At the MACE-MPA-0 (machine-learned potential) level, the Ta-W-Fe compound Ta2WFe (P4/mmm) shows a bulk elastic modulus of 282 GPa.

At the PET-MAD-S 1.6 (machine-learned potential) level, Sn4SPoTe2 (Fmm2) shows a formation energy from the elements of -0.25 eV/atom.

At the WC level, ZrTiAl6 (P4/nmm) (2 + 2 superlattice) shows an electronic density of states near the Fermi level (within about 0.4 eV) of 0.327 states/eV per atom.

At the WC level, CHfNbSe (P-6m2) shows an electronic density of states near the Fermi level (within about 0.4 eV) of 0.364 states/eV per atom.

According to DFT-LDA, cesium barium strontium antimonide (Cs2BaSrSb2) (Pmma) ((2,2) superlattice) has a CBM effective mass of 0.20 m_e.

According to GGA-PBEsol, the Ta-Au-Ag compound TaAu4Ag (P4/mmm) has an electronic density of states near the Fermi level (within about 0.4 eV) of 0.430 states/eV per atom.

According to SCAN+rVV10, FMoTe2 (R-3m) (remark: doubtful: the cell's symmetry or starting geometry may have kept it from a lower structure) has an electronic density of states near the Fermi level (within about 0.4 eV) of 0.502 states/eV per atom.

According to r2SCAN meta-GGA, Co4Pt2Al3Ga3 (Pmmm) (1 + 1 superlattice) has an atomic volume of 12.5 Å³ per atom.

According to r2SCAN meta-GGA, vanadium cobalt nickel silicide (V2CoNiSi2) (P-6m2) ((1,1) superlattice) has an electronic density of states near the Fermi level (within about 0.4 eV) of 0.913 states/eV per atom.

According to AM05, cobalt nickel aluminum silicide (CoNiAlSi2) (P2/m) ((1,1) superlattice) has an electronic density of states near the Fermi level (within about 0.4 eV) of 0.247 states/eV per atom.

According to rVV10, SSe3Sn4 (Pm) (remark: doubtful: it includes the strain energy of another functional's geometry) has a formation energy from the elements of -0.48 eV/atom.

According to HSE06 hybrid DFT, A15 Nb3Sb has an atomic volume of 18.1 Å³ per atom. When it is measured, the volume is 18.24 Å³/atom (diffraction).